Computed values

[PBEsol+D3(BJ)] zinc-blende ZnS, biaxial ε_∥ = -1.5%, (110) plane: theoretical minimum direct band gap = 2.442 eV; vs expt.: unstrained ZnS (cubic, F-43m): band gap = 3.8 eV (single crystal)
[GW (G₀W₀@PBE)] fluorite ZrO₂: theoretical minimum direct band gap = 5.178 eV; vs expt.: ZrO2 (monoclinic, P21/c): smallest direct gap = 5.3 eV (electron energy loss spectroscopy)